DFT results

Within LDA, ZnGeSn2O6 (R3, No. 146) is found to have a V/N of 11.9 Å³ per atom.
The (11-20) surface of GaAlNAs (P3m1) (5.4 Å film) was studied in PBEsol, where its computed Eg^dir equals 0.818 eV.
An O atom occupying a N lattice site (site 2 of 3) in HfZrTiN3 (C2, No. 5) (1 in every 15 substituted) was studied in PBE, where its near-Fermi-level density of states (DOS, window half-width ≈ 0.4 eV) equals 0.401 states/eV per atom.
Within vdW-DF, a Sn7S2Se5(100) slab (C2/m, No. 12) (8.4 Å thick film) is found to have a surface energy γ of 0.32 J/m^2.
zinc-blende GaN was studied in r²SCAN, where its computed VBM–CBM gap equals 2.12 eV. In experiments on GaN (F-43m), the band gap is 3.3 eV (zincblende, 0 K, direct).
Mg5Zn2O7 (C2/m, No. 12) was studied in PBE, where its total (electronic + ionic) dielectric constant equals 14.4.
A neutral N interstitial in fcc Ru (27-atom cell, chemical potentials of the pure elements) was studied in PBEsol, where its E_f equals 0.22 eV.
Within PBEsol, a sheet of AlGa3P2Br2 is found to have a formation energy per atom of -0.38 eV per atom.
rhombohedral In2O3 was studied in LDA, where its computed VBM–CBM gap equals 0.75 eV. Experimentally, In2O3 (R-3c) has an optical gap of 3.08 eV (rhombohedral (corundum-type), from the matched diffraction card and hexagonal indexing, powder, UV-visible absorption).
A freestanding sheet of BiNbC2 (R3m, No. 160) (2 ML) was studied in PBE+D3(BJ) (remark: doubtful), where its WF equals 5.70 eV.
A Cd atom occupying a Ga lattice site (site 5 of 5) in Ga5AlN6 (P3m1, No. 156) (1 in every 20 substituted) was studied in LDA (remark: doubtful: it includes the strain energy of another functional's geometry), where its ΔE_sub equals 4.08 eV.
an Au3Cd(111) slab (Pm-3m, No. 221) (7.3 Å thick film) was studied in PW91 (remark: doubtful: it includes the strain energy of another functional's geometry), where its surface energy γ equals 0.60 J/m^2.
In2Ga4P3As3 (Cm) was studied in GW (G0W0@PBE), where its computed VBM–CBM gap equals 1.24 eV.
CdZn5S3O3 (P3m1, No. 156) was studied in SevenNet-0 (machine-learned potential), where its bulk elastic modulus equals 75 GPa.
SnPb3SSe2Te (Pmmm, No. 47) was studied in PBEsol, where its mass per unit volume equals 7.748 g/cm3, its average nearest-neighbor distance ⟨dNN⟩ equals 2.990 Å, its lattice constant a equals 4.298 Å, its lattice constant b equals 6.122 Å, its c lattice constant equals 8.615 Å and its mean interatomic distance between lead and its 6 nearest neighbouring atoms equals 3.059 Å.
Within r2SCAN+rVV10, a sheet of Hf2Pt2Se3S5 is found to have a CBM depth below vacuum of 4.82 eV.
S substituting for Se in LaCuOSe (P4/nmm) (1 in 8) was studied in PBE, where its lattice constant a equals 4.067 Å, its c lattice constant equals 8.811 Å, its average distance from the dopant site to its 4 nearest neighbors equals 2.391 Å and its relative change in volume per atom equals -0.861 %.
A neutral Bi vacancy in rhombohedral perovskite BiAlO3 (40-atom cell, chemical potentials of the pure elements) was studied in PBEsol, where its E_f equals 5.92 eV.
Within AM05, a (10-11) slab of Ni3S2 (~12 Å thick, outermost Ni replaced by Ga) is found to have a near-Fermi-level density of states (DOS, window half-width ≈ 0.2 eV) of 0.455 states/eV per atom.
Within vdW-DF-C09, Te substituting for I (site 1 of 2) in Sc8P3I3 (P-1) (1 in 6) is found to have a near-Fermi-level density of states (DOS, window half-width ≈ 0.4 eV) of 0.768 states/eV per atom.
Within PBE, MgZnSi2O6 (R3, No. 146) is found to have a direction-averaged optical dielectric constant of 3.492, a direction-averaged n(0) of 1.869 and a birefringence n∥ − n⊥ relative to the optic axis of 0.003.
delta′-Ti2N (I41/amd) was studied in PBE, where its lattice constant a equals 4.147 Å, its c lattice constant equals 8.873 Å, its mass per unit volume equals 4.776 g/cm3, its average nearest-neighbor distance ⟨dNN⟩ equals 2.051 Å and its minimum atomic pair distance r_min equals 2.051 Å. As measured, it has a = 4.226, c = 8.452 Å (tetragonal ordered, annealed at 800 K). As measured, Ti2N (P42/mnm) has a density of 4.913 g/cm³ (X-ray density).
Li2MnN2 (P-3m1, No. 164) was studied in WC, where its maximum atom-resolved spin moment equals 2.725 μB.
Within PBEsol, a Ga atom occupying a Si lattice site in Cu2ZnSiSe4 (I-4, No. 82) (1 in every 4 substituted) is found to have a ΔE_sub of -0.24 eV.
Within PET-OMat-S (machine-learned potential), Ti3Zr3N4 (Cm) is found to have a V/N of 13.2 Å³ per atom.
A freestanding sheet of MoSeTe (P6_3mc, No. 186) (4 ML) was studied in LDA (remark: doubtful), where its WF equals 5.69 eV.
a Cu2InAlO4(10-10) slab (P-3m1, No. 164) (13.3 Å thick film) was studied in MACE-MPA-0+D3(BJ) (machine-learned potential), where its surface energy γ equals 0.70 J/m^2.
GeF2 (P41212) was studied in PBEsol, where its formation energy per atom equals -2.08 eV per atom. When GeF2 (P212121) is measured, the formation enthalpy is -157.35 kcal/mol (298 K).
Within PBEsol, a neutral Zr vacancy in Zr3TiC4 (Pm-3m, No. 221) (32-atom cell, chemical potentials of the pure elements) is found to have an E_f of 9.35 eV.
Within PBE, FeB-type MnB (Pnma) is found to have a V/N of 8.3 Å³ per atom. As measured, MnB (Pnma) has a volume of 8.59 Å³/atom (300 K, diffraction).
Within PET-OMat-S (machine-learned potential), a CV2(10-10) slab (P-3m1, No. 164) (7.5 Å thick film) is found to have a surface energy γ of 3.15 J/m^2.
A neutral La vacancy in LaAlO3 (I4/mcm, No. 140) (40-atom cell, chemical potentials of the pure elements) was studied in PBE, where its E_f equals 11.92 eV.